With GGA-PBEsol, we obtain for Co3AlCu2 (Amm2) an average volume per atom of 11.1 Å³/atom.
Calculations on C6H16CoN10O8 (#2) ((001) in-plane biaxial strain of +3.6%) with r2SCAN+rVV10 yield a maximum spin magnetic moment on a single atom of 2.680 μ_B.
Calculations on ZrNb2Pt (#40) with PET-MAD-S 1.6 (machine-learned potential) yield an average volume per atom of 18.2 Å³/atom.
With HSE, we obtain for Pd3In2 (P-3m1) a theoretical band gap of 0.00 eV.
Calculations on FePd2Ni5 (#139) with EAM (force field) yield a lowest optical-branch frequency at the BZ center (negative for an imaginary mode) of 113.9 1/cm.
Calculations on C6H6AlIO2 (#2) with r2SCAN+D3(BJ) (remark: doubtful) yield a me* of 4.47 m₀.
Calculations on Co3Au3In2 (#6) with r²SCAN yield a formation enthalpy of 0.09 eV per atom.
Calculations on TaIrCu4 (F-43m) with optB88-vdW yield an average volume per atom of 12.8 Å³/atom.
Calculations on alpha-O (C2/m) (+1% uniaxial strain along [010]) with DFT-LDA yield a maximum spin magnetic moment on a single atom of 1.000 μ_B.
With r2SCAN+D3(BJ), we obtain for TiMo2S6 (#8) a unit-cell edge length a of 12.20 angstrom, a unit-cell edge length b of 3.214 angstrom, a lattice parameter c of 9.568 angstrom, a ρ of 4.415 g cm⁻³, a nearest-neighbor distance averaged over all atoms of 2.394 angstrom and a conventional-cell β of 119.9 degrees.
Measurements on CoPt3 (Pm-3m) find a saturation moment per atom of 0.7 μB. Calculations on CoPt3 (#221) with r²SCAN yield a total magnetic moment per atom of 0.73 μB/atom.
With r²SCAN, we obtain for Cs2BaPb2Te4 (#12) a me* of 0.30 m₀.
With GGA-PBEsol, we obtain for ordered KSbTe0.5Se1.5 (#1) a me* of 0.30 m₀.
With BEEF-vdW, we obtain for Co3Mn (#187) (remark: doubtful) an average volume per atom of 10.8 Å³/atom.
Calculations on In8N2AsP3Sb2 (#5) with DFT-LDA (remark: doubtful: it includes the strain energy of another functional's geometry) yield a formation enthalpy of -0.09 eV per atom.
Calculations on Al4NbGa3 (#139) with PET-OMat-S (machine-learned potential) yield an average volume per atom of 17.2 Å³/atom.
Calculations on Ni3AgCuGa3 (#25) ((100) in-plane biaxial strain of +0.75%) with GGA-PBEsol yield an average volume per atom of 12.9 Å³/atom.
Calculations on BaMoS4 (#88) ((001) in-plane biaxial strain of +0.8%) with AM05 yield a theoretical direct gap Eg,dir of 1.180 eV.
Calculations on InAlWO6 (P-31c) with LAK yield a theoretical direct gap Eg,dir of 3.494 eV.
Calculations on CrRhF6 (#163) with GAM yield a total magnetic moment per atom of 0.38 μB/atom.
With PET-MAD-S 1.6 (machine-learned potential), we obtain for Ba2TlSbO6 (#225) ((001) in-plane biaxial strain of -3%) a ΔE vs. the undeformed cell of 23.22 meV atom⁻¹ and an average in-plane normal stress (+ tensile, − compressive) of -8.945 GPa.
With r²SCAN, we obtain for CrNi3 (#194) (remark: not the ground state) a formation enthalpy of 0.05 eV per atom.
Calculations on ScInO3 (#10) with HSE yield a me* of 0.56 m₀.
Calculations on PdBiSn (#160) with GGA-PBEsol yield an average volume per atom of 23.6 Å³/atom.
With PBEsol+DMFT, we obtain for Ru5CoNi (#160) a largest screened d-shell local moment in the paramagnetic phase of 0.813 μ_B, a maximum equal-time d-shell moment of 1.657 μ_B and a m*/m_band of 1.623.
With SevenNet-0 (machine-learned potential), we obtain for Nb3Ni2AgAl15 (Cm) an average volume per atom of 15.9 Å³/atom.
With HSE, we obtain for Fe3GaN (Cmcm) (+0.5% biaxial strain in the (001) plane) (remark: doubtful) an average volume per atom of 12.3 Å³/atom.
With r²SCAN, we obtain for Co5CuAl4 (P4/mmm) (at 5 GPa) a theoretical band gap of 0.00 eV.
Calculations on C20H28F2O4 (#14) with rVV10 (remark: doubtful) yield a mh* (harmonic average over directions) of 7.590 m₀.
With WC, we obtain for Mg7Pb (#187) a mean density of states in a window of roughly ±0.2 eV centred on EF of 0.431 states/eV per atom.
Calculations on PdIn5 (#123) (-1.5% [110] uniaxial strain) with r²SCAN yield a mean density of states in a window of roughly ±0.2 eV centred on EF of 0.361 states/eV per atom, a ΔE vs. the undeformed cell of 0.838 meV atom⁻¹ and a tension-positive uniaxial stress of -0.720 GPa.
With r²SCAN, we obtain for ordered Zn0.5Hg0.5S0.5Se0.5 (#156) ((10-10) in-plane biaxial strain of -1.5%) a theoretical band gap of 0.73 eV.